Calculations on TiAl3 (Pmmm) with BEEF-vdW (remark: without LO-TO splitting) yield a top zone-centre optical mode of 333 cm-1. With HISS, we obtain for Ga2Re2YC (P4/mmm) (lattice parameters set to YMn2Ga2C values) (remark: without LO-TO splitting) a top zone-centre optical mode of 596 cm-1. With PET-MAD-S 1.6 (machine-learned potential), we obtain for Al2GaInN3P (Pm) (remark: without LO-TO splitting) a top zone-centre optical mode of 620 cm-1. Calculations on CdTlFCl2 (P21/m) with rVV10 (remark: without LO-TO splitting) yield a top zone-centre optical mode of 337 cm-1. Calculations on w-BN ((11-20) biaxial strain, ε = +0.5%) with r2SCAN (remark: without LO-TO splitting) yield a top zone-centre optical mode of 1136 cm-1. When unstrained BN (hexagonal, AA' stacking, P63/mmc) is measured, the highest zone-centre phonon is 1367 cm⁻¹ (infrared spectroscopy). Calculations on Zn3Be2Se3Te2 (R3m) with r2SCAN (remark: without LO-TO splitting) yield a top zone-centre optical mode of 525 cm-1. Calculations on AlGa5P4Sb2 (Pmm2) ((001)-plane biaxial strain: +1.5%, cell clamped out of plane) with MACE-MPA-0 (machine-learned potential) (remark: without LO-TO splitting) yield a top zone-centre optical mode of 377 cm-1. With AM05, we obtain for ZnMgGe (F-43m) (remark: without LO-TO splitting) a top zone-centre optical mode of 234 cm-1. Calculations on AlSc2N3 (Immm) with r2SCAN (remark: without LO-TO splitting) yield a top zone-centre optical mode of 639 cm-1. Calculations on Ni2Nb3 (I4/mmm) (lattice parameters set to Nb3Pd2 values) with r2SCAN (remark: without LO-TO splitting) yield a top zone-centre optical mode of 177 cm-1. With r2SCAN, we obtain for SnSc3 (P63/mmc) (remark: without LO-TO splitting) a top zone-centre optical mode of 253 cm-1. Calculations on Zn3Hg2MgTe6 (P3m1) with MACE-MPA-0+D3(BJ) (machine-learned potential) (remark: without LO-TO splitting) yield a top zone-centre optical mode of 263 cm-1. With PBEsol, we obtain for Rh2RuTi (P4/mmm) (remark: without LO-TO splitting) a top zone-centre optical mode of 229 cm-1. Calculations on GaInNSb (Pmn21) with PBEsol (remark: without LO-TO splitting) yield a top zone-centre optical mode of 539 cm-1. Calculations on VGaO2 (R-3m) with HSE06 (remark: doubtful: the cells may be in different spin or electronic states, so their differences needn't come from the stated change; without LO-TO splitting) yield a top zone-centre optical mode of 596 cm-1. With r2SCAN, we obtain for Zn4SSe2Te (Cmmm) (remark: without LO-TO splitting) a top zone-centre optical mode of 212 cm-1. Calculations on YInGa2N4 (I-4) (-1.2% biaxial strain in the (001) plane) with PBEsol (remark: without LO-TO splitting) yield a top zone-centre optical mode of 628 cm-1. Calculations on GePTe3 (R-3) (+3% biaxial strain in the (0001) plane) with vdW-DF3-opt2 (remark: without LO-TO splitting) yield a top zone-centre optical mode of 280 cm-1. With HSEsol, we obtain for NbSi2 (Cmcm) (remark: without LO-TO splitting) a top zone-centre optical mode of 454 cm-1. Calculations on ZnCdMg2Te4 (Cm) (-1.5% [010] uniaxial strain) with r2SCAN (remark: without LO-TO splitting) yield a top zone-centre optical mode of 270 cm-1. Calculations on Hg4SeSPo2 (I-4) with PET-MAD-S 1.6+D3(BJ) (machine-learned potential) (remark: without LO-TO splitting) yield a top zone-centre optical mode of 224 cm-1. Calculations on CsLiZnTe2 (I-4m2) with r2SCAN (remark: without LO-TO splitting) yield a top zone-centre optical mode of 328 cm-1. With r2SCAN, we obtain for Al3Ga3B2P8 (R3m) (remark: without LO-TO splitting) a top zone-centre optical mode of 757 cm-1. Calculations on NiNbTe (P3m1) with rVV10 (remark: without LO-TO splitting) yield a top zone-centre optical mode of 219 cm-1.